{"compound": "T′-phase CuLa2O4", "experimental value": "CuLa2O4 (Cmce): highest zone-centre phonon = 684 cm⁻¹ (10 K, infrared reflectance with Kramers-Kronig analysis)", "method": "DFT (PBEsol)", "remark": "without LO-TO splitting", "top zone-centre optical mode [cm^-1]": 484}
{"compound": "monoclinic Cu2HgSSeSiTe2", "space_group": "Cm", "method": "SOGGA", "remark": "without LO-TO splitting", "top zone-centre optical mode [cm^-1]": 453}
{"compound": "B2 CoFe", "space_group": "Pm-3m", "system": "+2.4% (110) biaxial strain, out-of-plane dimension fixed", "method": "hybrid DFT (HSE06)", "remark": "without LO-TO splitting", "top zone-centre optical mode [cm^-1]": 263}
{"compound": "Ag2O3", "space_group": "Fdd2", "system": "+3% uniaxial strain along [001]", "method": "hybrid DFT (HSE06)", "remark": "without LO-TO splitting", "top zone-centre optical mode [cm^-1]": 602}
{"compound": "orthorhombic Br2CaCl2Li2", "space_group": "Cmmm", "method": "PET-MAD-S 1.6 (machine-learned potential)", "remark": "without LO-TO splitting", "top zone-centre optical mode [cm^-1]": 310}
{"compound": "RbCdIrH6", "space_group": "F-43m", "method": "N12", "remark": "without LO-TO splitting", "top zone-centre optical mode [cm^-1]": 2051}
{"compound": "tetragonal MnO4Sr2", "space_group": "I4/mmm", "system": "+2.4% equibiaxial strain in (100)", "method": "DFT (PBEsol)", "remark": "not the ground state; without LO-TO splitting", "top zone-centre optical mode [cm^-1]": 530}
{"compound": "VNb", "space_group": "Fd-3m", "system": "on the lattice of TaNb", "method": "MACE-MPA-0 (machine-learned potential)", "remark": "without LO-TO splitting", "top zone-centre optical mode [cm^-1]": 176}
{"compound": "orthorhombic AlAsIn3Sb3", "space_group": "Pmm2", "method": "DFT (r2SCAN)", "remark": "without LO-TO splitting", "top zone-centre optical mode [cm^-1]": 313}
{"compound": "Ru4RhAl", "space_group": "P-6m2", "method": "PET-MAD-S 1.6 (machine-learned potential)", "remark": "without LO-TO splitting", "top zone-centre optical mode [cm^-1]": 342}
{"compound": "hexagonal AlAuS2", "space_group": "P6_3/mmc", "method": "DFT (PBEsol)", "remark": "without LO-TO splitting", "top zone-centre optical mode [cm^-1]": 502}
{"compound": "chalcopyrite-type P2SiZn", "system": "under an applied pressure of 2.5 GPa", "experimental value": "P2SiZn (I-42d) at ambient pressure: highest zone-centre phonon = 494 cm⁻¹ (optical phonon spectroscopy)", "method": "DFT (r2SCAN)", "remark": "without LO-TO splitting", "top zone-centre optical mode [cm^-1]": 504}
{"compound": "trigonal AgAu2CuIn", "space_group": "P3m1", "method": "DFT (PBEsol)", "remark": "without LO-TO splitting", "top zone-centre optical mode [cm^-1]": 189}
{"compound": "trigonal Co2LaSi2Zr", "space_group": "P-3m1", "system": "-1% equibiaxial strain in (0001)", "method": "DFT (r2SCAN)", "remark": "without LO-TO splitting", "top zone-centre optical mode [cm^-1]": 329}
{"compound": "tetragonal Cd2Hg2S5Zn", "space_group": "I-4m2", "system": "-1% equibiaxial strain in (001)", "method": "DFT (PBEsol)", "remark": "without LO-TO splitting", "top zone-centre optical mode [cm^-1]": 297}
{"compound": "tetragonal Ge3Si7", "space_group": "I-4m2", "experimental value": "Ge3Si7 (alloy, Fd-3m): highest zone-centre phonon = 499 cm⁻¹ (film, Raman)", "method": "hybrid DFT (HSE06)", "remark": "without LO-TO splitting", "top zone-centre optical mode [cm^-1]": 512}